First-principles data

Calculations on B1 tantalum monocarbide ((001) plane strained biaxially by +0.8%) with GGA-PBEsol yield an average DOS within approximately ±0.2 eV of the Fermi level of 0.309 states/eV per atom, an average band velocity magnitude at EF of 9.661 10⁵ m/s, an energy relative to the unstrained structure of 3.759 meV atom⁻¹ and a ⟨σ∥⟩ (tension positive) of 6.858 GPa. With GW (G0W0 from r²SCAN), we obtain for triclinic AuRb2I3Br2 (P-1) a computed smallest direct gap of 1.055 eV. With r2SCAN meta-GGA, we obtain for orthorhombic NiNa2O2 (Immm) (-1.5% (100) biaxial strain, out-of-plane dimension fixed) an electron effective mass of 1.35 m_0. With r2SCAN meta-GGA, we obtain for Rb2MgIBr3 (Immm) a formation energy from the elements of -1.9 eV atom⁻¹. With mBEEF, we obtain for trigonal SbSe2 (P-3m1) an average DOS within approximately ±0.2 eV of the Fermi level of 0.568 states/eV per atom and an average band velocity magnitude at EF of 4.426 10⁵ m/s. With HSEsol, we obtain for RbVBr6 (F-43m) (on the lattice of CsVBr6) a strong optical absorption onset E_onset at 10 μm⁻¹ of 1.837 eV, a reflectance at 589 nm of 41.23 %, a refractive index at a wavelength of 589 nm of 2.883, an imaginary part of the refractive index at 589 nm of 2.132, a refractive index at a wavelength of 193 nm of 0.637 and an imaginary part of the refractive index at 193 nm of 0.863. Calculations on orthorhombic Al3PtTi2 (Cmmm) with N12 yield a computed energy gap of 0.0 eV. With GGA-PBEsol, we obtain for IrTi4Al5 (P4/mmm) an average DOS within approximately ±0.2 eV of the Fermi level of 0.814 states/eV per atom, a VRH shear modulus G of 79.71 GPa, a Hill-averaged Young's modulus of 199.4 GPa, a C11 of 245.8 GPa, a C12 of 66.56 GPa and a C13 of 102.0 GPa. Calculations on rhombohedral Li6UO6 (hexalithium uranate) (R-3m) ([1-100] axis strained uniaxially by +3%) with r2SCAN meta-GGA yield an ε∞ (isotropic average) of 3.036 and a directionally averaged long-wavelength refractive index of 1.742. With AM05, we obtain for SrCu7O12 (Im-3) an average DOS within approximately ±0.4 eV of the Fermi level of 0.588 states/eV per atom. With r2SCAN meta-GGA, we obtain for tetragonal Nb3TaK4N8 (P-4) an electron effective mass of 1.07 m_0. With GGA-PBEsol, we obtain for rhombohedral MoTi3B4 (R-3m) a formation energy from the elements of -0.4 eV atom⁻¹. Calculations on orthorhombic Li2SiTe3 (Imm2) with vdW-DF-C09 yield a formation energy from the elements of -0.5 eV atom⁻¹. Calculations on cubic Co2NbMg (Fm-3m) with DFT-LDA yield a magnetic moment per atom of 0.1 μB/atom. Calculations on tetragonal Al3Ag4 (I4mm) (+2.4% (001) biaxial strain, out-of-plane dimension fixed) with PET-OMAD-S (machine-learned potential) yield an energy relative to the unstrained structure of 12.04 meV atom⁻¹ and a ⟨σ∥⟩ (tension positive) of 4.521 GPa. Calculations on cubic PbPt7 (Fm-3m) ((110) plane strained biaxially by +2%) with MS-B86bl (remark: doubtful: the average over energy may be far from the value at the Fermi level itself, and can even change the other way) yield an average DOS within approximately ±0.2 eV of the Fermi level of 1.146 states/eV per atom. With HISS, we obtain for orthorhombic Ni2Ru3Mo (Amm2) ([100] axis strained uniaxially by -2%) a computed energy gap of 0.0 eV. With GAM, we obtain for tetragonal AgCsBr2I (I4/mmm) a formation energy from the elements of -0.9 eV atom⁻¹. Calculations on tetragonal Cs3O4F (I4/mmm) (lattice fixed to that of Rb3O4F) with GGA-PBEsol yield a computed energy gap of 0.0 eV. With PET-OMat-S (machine-learned potential), we obtain for trigonal PbFeTeO6 (P-31m) a mean atomic volume of 16 Å³ per atom. With SevenNet-l3i5 (machine-learned potential), we obtain for weberite-type TaLa3O7 (Cmcm) a mean atomic volume of 15 Å³ per atom. Calculations on monoclinic Sc4AsS4 (C2/m) with vdW-DF3-opt2 yield an average DOS within approximately ±0.2 eV of the Fermi level of 0.270 states/eV per atom. Calculations on NiAs-type PtSn (P63/mmc) with MS0 yield a formation energy from the elements of -0.7 eV atom⁻¹. Experimentally, it has a formation enthalpy of -117 kJ/mol (give or take 0.022, at 298 K, by direct calorimetry). With PET-OMat-S (machine-learned potential), we obtain for monoclinic V2WTaC4 (C2/m) a lowest ω_opt(Γ) (< 0 if imaginary) of -97.51 cm^-1.